Calculated properties

According to DD-RSH-CAM, a neutral Se vacancy (site 3 of 3) in Hf2Zr2S5Se3 (space group Pm) (24-atom cell) (remark: doubtful: the moment doesn't fit the electron count, so bands are partly filled on this k-mesh) has a computed widest gap near the Fermi level of 0.575 eV, a computed gap between filled and empty levels of 0.000 eV, a net spin moment of the cell of 1 μB and a largest spin moment on one atom of 0.142 μB.
At the optPBE-vdW level, a neutral S vacancy defect (Vac(S)) (site 3 of 4) in In5CsS8 (space group C2/m) (42-atom cell) shows a computed widest gap near the Fermi level of 0.827 eV and a computed gap between filled and empty levels of 0.827 eV.
According to optB88-vdW, Mo2WSe2Te4 (space group P3m1) has a computed widest gap near the Fermi level of 0.576 eV and a computed gap between filled and empty levels of 0.576 eV.
According to AM05, 2H-CuScO2 (space group P63/mmc) has a computed widest gap near the Fermi level of 2.329 eV and a computed gap between filled and empty levels of 2.329 eV. Experiment gives CuScO2 (phase not stated) an optical gap of 3.3 eV.
According to r2SCAN, PdCa4N2 (space group Cmcm) has a computed widest gap near the Fermi level of 0.711 eV and a computed gap between filled and empty levels of 0.711 eV.
According to HSE06, AlInCu2S2Se2 (space group C2) has a computed widest gap near the Fermi level of 1.788 eV and a computed gap between filled and empty levels of 1.788 eV.
According to HSE06, In7P3As3Sb (space group Imm2) has a computed widest gap near the Fermi level of 0.483 eV and a computed gap between filled and empty levels of 0.483 eV.
At the PBEsol level, a neutral O vacancy defect (Vac(O)) in KHO (space group P21/c) (24-atom cell) shows a computed widest gap near the Fermi level of 4.051 eV and a computed gap between filled and empty levels of 4.051 eV.
At the LDA level, substitutional Sn on the Mg site (Sn(Mg)) in CaTi2O4-type magnesium aluminum oxide (1 in 6) (remark: doubtful) shows a computed widest gap near the Fermi level of 2.466 eV.
According to DD-RSH-CAM, a neutral Sr vacancy defect (Va(Sr)) (site 1 of 2) in VSr3N3 (space group Cmcm) (28-atom cell) (remark: doubtful) has a computed widest gap near the Fermi level of 0.994 eV.
At the r2SCAN+D3(BJ)-ATM level, substitutional Se on the O site (Se(O)) in α-PbO2-type germanium oxide (1 in 16) shows a computed widest gap near the Fermi level of 1.067 eV and a computed gap between filled and empty levels of 1.067 eV. When undoped GeO2 (amorphous) is measured, the optical gap is 5.63 eV.
According to r2SCAN, a neutral P vacancy defect (Vac(P)) in ordered InP0.5As0.5 (space group P3m1) (36-atom cell) (remark: doubtful) has a computed widest gap near the Fermi level of 0.463 eV.
According to AM05, TlRbBr3 (space group R-3) has a computed widest gap near the Fermi level of 1.806 eV and a computed gap between filled and empty levels of 0.908 eV.
At the DD-r2SCANH level, a neutral P vacancy defect (Vac(P)) (site 3 of 4) in Ga6InP7 (space group P1) (28-atom cell) (remark: doubtful: the run may have ended in a false, metastable or unconverged electronic or spin state) shows a computed widest gap near the Fermi level of 1.311 eV, a net spin moment of the cell of 0.000 μB and a largest spin moment on one atom of 0.000 μB.
According to evGW@r2SCAN, Se substituting for Te in AgAl3As2Te2 (space group P-4m2) (1 in 8) has a computed widest gap near the Fermi level of 1.571 eV and a computed gap between filled and empty levels of 1.571 eV.
At the r2SCAN level, ZnHgCd4Te6 (space group R3) shows a computed widest gap near the Fermi level of 0.880 eV and a computed gap between filled and empty levels of 0.880 eV.
At the HLE16 level, Sn3Si4Ge7 (space group R3) shows a computed widest gap near the Fermi level of 0.452 eV and a computed gap between filled and empty levels of 0.452 eV.
According to PBEsol, substitutional S on the O site (S(O)) (site 2 of 2) in Sn2BaO3 (space group C2/c) (1 in 18) has a computed widest gap near the Fermi level of 1.021 eV and a computed gap between filled and empty levels of 1.021 eV.
According to DD-r2SCANH, Bi4Si3O12 (space group I-43d) has a computed widest gap near the Fermi level of 6.428 eV and a computed gap between filled and empty levels of 6.428 eV. In experiments on it, the optical gap is 4.35 eV (single crystal, transmission cut-off wavelength).
According to DD-RSH-CAM, CdMgSeTe (space group Cc) has a computed widest gap near the Fermi level of 2.704 eV and a computed gap between filled and empty levels of 2.704 eV.
According to HISS, substitutional O on the S site (O(S)) (site 3 of 3) in wurtz-stannite GaCd2AgS4 (1 in 16) has a computed widest gap near the Fermi level of 2.650 eV and a computed gap between filled and empty levels of 2.650 eV. Experiment gives undoped GaCd2AgS4 (Pmn21) a band gap of 2.28 eV (single crystal, 297 K, optical absorption edge).
At the r2SCAN0 level, a neutral As-on-Sc antisite (As(Sc)) in ScCaAsO (space group Pmma) (32-atom cell) shows a computed widest gap near the Fermi level of 1.915 eV and a computed gap between filled and empty levels of 1.915 eV.
At the HSE06 level, a neutral Ni vacancy defect (Vac(Ni)) in NiN2S2 (space group C2/m) (35-atom cell) (remark: doubtful) shows a computed widest gap near the Fermi level of 0.471 eV and a computed gap between filled and empty levels of 0.471 eV.
According to DSH, Ga5Al3P8 (space group Pm) has a computed widest gap near the Fermi level of 2.362 eV and a computed gap between filled and empty levels of 2.362 eV.
According to M11-L, AgMgKS2 (space group P2/c) has a computed widest gap near the Fermi level of 2.354 eV and a computed gap between filled and empty levels of 2.354 eV.
At the PBEsol level, Se substituting for O (site 7 of 9) in La4LuScO9 (space group Cm) (1 in 18) shows a computed widest gap near the Fermi level of 2.709 eV and a computed gap between filled and empty levels of 2.709 eV.
At the LDA level, substitutional Mg on the Ca site (Mg(Ca)) in tetragonal calcium tungsten oxide (25% Mg) shows a computed widest gap near the Fermi level of 3.894 eV and a computed gap between filled and empty levels of 3.894 eV.
At the HSE06 level, substitutional Na on the Sb site (Na(Sb)) (site 2 of 2) in trigonal GST-147 (1 in 16) shows a computed widest gap near the Fermi level of 0.428 eV and a computed gap between filled and empty levels of 0.000 eV. Measurements on GeSb4Te7 (amorphous) find an optical gap of 0.5 eV (film, optical transmission).
At the HSE06 level, substitutional Sn on the In site (Sn(In)) in Al2InAs3 (space group Pmn21) (1 in 4) shows a computed widest gap near the Fermi level of 1.047 eV and a computed gap between filled and empty levels of 0.000 eV.
According to HSE06, Cd3HgSe2Te2 (space group Cmm2) has a computed widest gap near the Fermi level of 0.897 eV and a computed gap between filled and empty levels of 0.897 eV.
According to HSE06, ZnCs2Si (space group Cmcm) has a computed widest gap near the Fermi level of 1.016 eV and a computed gap between filled and empty levels of 1.016 eV.
According to LDA, OsTlCl6 (space group R-3m) has a computed widest gap near the Fermi level of 0.415 eV and a computed gap between filled and empty levels of 0.415 eV.